crystal  space group  case  theory  remark  result  experiment
Na3LiH4  Pm-3m  -  r2SCAN  -  polycrystalline shear wave velocity 4.322 km s⁻¹; elastic Debye temperature θD 608.7 K  -
perovskite magnesium metagermanate (100) surface  -  10.3 Å slab  PBEsol+D3(BJ)  -  theoretical direct band gap 2.054 eV  bulk MgGeO3 (Pbca): optical gap = 5.68 eV (polycrystal, 295 K, diffuse reflectance)
Fe2O3  R-3c  -  rSCAN  -  DOS within ~0.4 eV of EF 0.366 states/eV per atom; spin polarization near the Fermi level -96.63 %; maximum site-projected spin moment 0.956 μ_B  Fe2O3 (α, corundum, R-3c): ordered moment = 5 μB (for Fe, approximate, neutron diffraction)
FePtPd2Ni4  P4mm  neutral Fe antisite on the Ni site (next to 4 Ni, 4 Pd and 4 Pt), 32-site supercell, all Δμ = 0 relative to the elemental phases  PBEsol  -  E_f -0.3 eV  -
Ge2SeTe  P21/m  -  SevenNet-0 (machine-learned potential)  doubtful: it includes the strain energy of another functional's geometry  heat of formation -0.2 eV atom⁻¹  -
Co2ZnSn  P4/mmm  (110) surface, 8.6 Å film  PBEsol  -  work function φ 4.7 eV  -
HfMoCN (11-20) surface  P3m1  8.9 Å slab  PBEsol  -  work function φ 4.1 eV  -
zirconium titanate (001) surface  I41/a  5.2 Å slab  PBE  -  theoretical direct band gap 3.230 eV  bulk ZrTiO4 (alloy, Pbcn): band gap = 3.65 eV (diffuse reflectance at room temperature)
ScAl3C3  P63/mmc  Sn-for-Al substitution (4-fold site), site fraction 1/18  r2SCAN  -  unit-cell edge length a 3.360 Å; cell length c 16.84 Å; average nearest-neighbor distance at the 4-coordinate dopant site 2.176 Å; change in average atomic volume 1.540 %  -
RuNi  -  film with its surfaces parallel to the (110) planes, parent-cubic {100} orientation, thickness of about 9 Å, with replacement of the outermost ruthenium by aluminum  PBE  -  work function φ 4.4 eV  -
SnPt2Se6  R-3  -  LDA  -  DOS within ~0.4 eV of EF 0.191 states/eV per atom  -
Ta2NbVN4  P3m1  W substituting for Nb (site 2 of 2), 16.7% W  PBEsol  -  unit-cell edge length a 2.906 Å; cell length c 21.74 Å; average nearest-neighbor distance at the 6-coordinate dopant site 2.148 Å; change in average atomic volume -0.217 %  -